Measurements on CN2Zn (I-42d) find a band gap of 4.32 eV (indirect gap). Within DD-r²SCANH with spin-orbit coupling, CN2Zn (space group R-3m) is found to have a calculated bandgap of 4.26 eV.

Within DD-r²SCANH with spin-orbit coupling, BeO4W (space group I41/amd) is found to have a calculated bandgap of 3.86 eV.

Pb2S5 (space group C2) was studied in HSE06, where its calculated bandgap equals 1.82 eV.

Within HSE06, GeSb3O6 (space group P21) is found to have a calculated bandgap of 2.58 eV.

Co4LuZr (space group F-43m) was studied in PBEsol, where its calculated bandgap equals 0.00 eV.

Cs2Sn2Zn3 (space group I213) was studied in HSE06, where its calculated bandgap equals 0.76 eV.

AgLaO6Ti2 (space group R32) was studied in DD-r²SCANH with spin-orbit coupling, where its calculated bandgap equals 3.01 eV.

Within HSE06+D3, Al2P2S2Si13 (space group P-4m2) is found to have a calculated bandgap of 0.64 eV.

Within r²SCAN+rVV10, HfO6Ti2 (space group I41/amd) is found to have a calculated bandgap of 2.52 eV.

Within HSE06, B2PSb (space group I-42d) is found to have a calculated bandgap of 1.54 eV.

Within r²SCAN+rVV10, O6Sr2TaTi (space group Fm-3m) is found to have a calculated bandgap of 0.00 eV.

As measured, LuO4P (I41/amd) has a band gap of 8.27 eV (approximate value). xenotime-type LuO4P was studied in HSE06, where its calculated bandgap equals 8.00 eV.